- NaTlSe2 in R3m, rhombohedral: HSE06 computed band gap 0.70 eV
- ordered HfSSe0.5Te0.5 in P3m1, trigonal: r²SCAN+rVV10 computed band gap 0.00 eV
- beta-cristobalite SiO2 in I-42d, +3% shear strain between [110] and [001]: GW (G0W0@PBEsol) computed band gap 8.79 eV [measured: unstrained SiO2 (amorphous, fused silica): band gap = 9.0 eV (298 K)]
- Hf2TiGeO8 in C222: GW (G0W0@PBEsol) computed band gap 4.95 eV
- Ba2MgP2 in Cmc21, orthorhombic: GW (G0W0@HSE06) computed band gap 1.75 eV
- CsHgBrCl2 in P21/m, monoclinic: DSH computed band gap 6.25 eV
- Ta2CoAl3 in R-3m, rhombohedral, uniaxially strained by -0.5% along [11-20]: HSE06 computed band gap 0.00 eV
- CsRbTl2Hg2S4 in P2, +1% biaxial strain in the (001) plane: PBEsol computed band gap 1.39 eV
- Sr2IrRuFe2Sn4 in C222, orthorhombic, at the lattice parameters of Sr2IrRuFe2Ge4: HSE06 computed band gap 0.00 eV
- WIr5Al4 in P4/mmm, tetragonal: HSE06 computed band gap 0.00 eV
- ordered Mg0.5Zn0.5In2O4 in R3m, rhombohedral: r²SCAN+D3(BJ)-ATM computed band gap 1.87 eV
- InGeCrF6 in P3, trigonal, uniaxially strained by +1.5% along [11-20]: HSE06 computed band gap 3.45 eV
- Pd5SnAs in P4/mmm, tetragonal: HSE06 computed band gap 0.00 eV
- MoNAs in Cmc21, orthorhombic: HSE06 computed band gap 0.00 eV
- FrAu2CuSe2 in C2/m, +2% uniaxial strain along [010], other dimensions held: HSE06 computed band gap 2.21 eV
- Rb2AuCuSe2 in C2/m, monoclinic, uniaxially strained by +2% along [100]: WC computed band gap 1.31 eV
- LaAgSi in I41md, on the lattice of LaZnSi: PBEsol computed band gap 0.00 eV
- NiAu3 in P4/mmm, tetragonal, -3% biaxial strain parallel to (001): PBEsol computed band gap 0.00 eV
- Al5NP4 in Imm2, orthorhombic: vdW-DF3-opt1 computed band gap 0.56 eV
- CuCd2GaSe4 in I-42m, tetragonal: PBEsol+D3(BJ) (remark: doubtful: the gap is so narrow that the bands may be crossed or inverted) computed band gap 0.08 eV
- ordered YAgSe1.5S0.5 in Cm, monoclinic, P = 2 GPa: PBEsol computed band gap 1.45 eV
- Ca2CuO3 in Immm, orthorhombic, +1.5% strain along [001], no Poisson relaxation: TPSS computed band gap 0.00 eV [measured: unstrained Ca2CuO3 (Immm): band gap = 1.7 eV (electron spectroscopy)]
- ordered MgSe0.625S0.375 in I4/mmm, tetragonal: LDA computed band gap 1.95 eV
- ordered In0.2Ga0.6Al0.2N in R3m, rhombohedral: HISS computed band gap 2.86 eV